Calculated properties

magnesium tin nitride (MgSnN2) (R3m) / HSEsol / calculated smallest direct gap: 0.645 eV; vs observed: MgSnN2 (alloy, Fm-3m): band gap = 2.3 eV
LiO6Sr3Ta (R-3c) / r²SCAN+D3(BJ) / calculated smallest direct gap: 4.357 eV
CdMgO4Sn2 (Pm) / HSE06@PBE / calculated smallest direct gap: 1.951 eV
α-gallium trifluoride / PBE0 / calculated smallest direct gap: 7.820 eV; vs observed: band gap = 9.8 eV
gold monobromide (AuBr) (I41/amd), at p = 2 GPa / HSE / calculated smallest direct gap: 2.008 eV
AlGaN2 (P3m1) / GGA-PBE / calculated smallest direct gap: 2.449 eV
α-Si3N4 (P31c), -0.75% biaxial strain in the (0001) plane / GGA-PBEsol / calculated smallest direct gap: 4.869 eV; vs observed: unstrained Si3N4 (P31c): optical gap = 5.6 eV (powder, diffuse reflectance edge)
N4PbSi2 (Cc) / PBE+D3 / calculated smallest direct gap: 0.968 eV
GeS4Se4Sn2Zr (C2) / GGA-PBEsol / calculated smallest direct gap: 1.248 eV
cubic Na3SbSe4 (I-43m), +2.4% biaxial strain in the (001) plane, other dimensions held / GW (G0W0@PBE) / calculated smallest direct gap: 2.190 eV
β-mercurous molybdate, uniaxial strain ∥ [001]: +2.4% / DFT-LDA / calculated smallest direct gap: 1.853 eV
Ge3Si5 (P3m1), -1% biaxial strain in the (0001) plane / GGA-PBE / calculated smallest direct gap: 0.518 eV
GeO8PbSi2 (P3) / revTPSS / calculated smallest direct gap: 2.184 eV
Al3InO6 (Cm), (010) biaxial strain, ε = +1.6% / TPSS / calculated smallest direct gap: 3.469 eV
GaLuO3 (R3) / GGA-PBEsol (remark: doubtful) / calculated smallest direct gap: 3.184 eV
BaPbZr2O6 (Pmm2), +1.5% uniaxial strain along [001] / DFT-LDA / calculated smallest direct gap: 3.640 eV
hexagonal boron nitride, (0001) biaxial strain, ε = +2.4% / GW (G0W0@PBEsol) / calculated smallest direct gap: 4.868 eV; vs observed: BN (hexagonal (h-BN), P63/mmc): smallest direct gap = 6.4 eV (film, 300 K, photocurrent spectroscopy)
wurtzite silicon carbide, uniaxial strain ∥ [11-20]: -0.75% / GW (G0W0@PBEsol) / calculated smallest direct gap: 5.011 eV; vs observed: unstrained SiC (3C, F-43m): smallest direct gap = 6.0 eV (298 K)
wurtzite GeSi / GW (G0W0@PBE) / calculated smallest direct gap: 1.056 eV
BrCl2La (Pm), uniaxial strain ∥ [100]: -1.5% / PBE0@PBE / calculated smallest direct gap: 6.904 eV
BaTiO3 (Amm2) / PBE0 / calculated smallest direct gap: 4.593 eV; vs observed: BaTiO3 (tetragonal, P4mm): smallest direct gap = 3.13 eV (single crystal, 298 K, from k^2 extrapolation, optical absorption edge)
BiSb3Se2Te4, 2D sheet, in-plane uniaxial ε = +0.8%, ⊥ shortest lattice translation / r²SCAN+rVV10 / calculated smallest direct gap: 1.104 eV
silver plumbite (Ag2PbO2) (C2/c) / PBE+rVV10L / calculated smallest direct gap: 1.614 eV
MgCdHF3 (Cmcm), +1.5% biaxial strain in the (001) plane / HSE06+D3(BJ) / calculated smallest direct gap: 6.256 eV
LiMg14O16Sb (P4/mmm) / PBE0@PBE / calculated smallest direct gap: 2.941 eV
Mo3Te8W (Imm2) / PBE0 / calculated smallest direct gap: 2.037 eV
BiSb3Se3Te3 (R3m), at p = 1.5 GPa / HSE03 (remark: doubtful: the gap is so narrow that the bands may be crossed or inverted) / calculated smallest direct gap: 0.106 eV
B1 barium sulphide / GW (G0W0@PBE) / calculated smallest direct gap: 3.645 eV; vs observed: smallest direct gap = 3.94 eV (NaCl structure, 2 K, at X)
InGa2P3 (P63mc), on the lattice of InGa2As3 / r²SCAN+D4 / calculated smallest direct gap: 0.798 eV
ZrO2 (C2/m) / GGA-PBEsol / calculated smallest direct gap: 4.621 eV; vs observed: ZrO2 (monoclinic, P21/c): smallest direct gap = 5.3 eV (electron energy loss spectroscopy)
In2O5Zn2 (P63/mmc) / DFT-LDA / calculated smallest direct gap: 0.638 eV
ZrPtS2Se2 (P2/m) / HSE / calculated smallest direct gap: 1.478 eV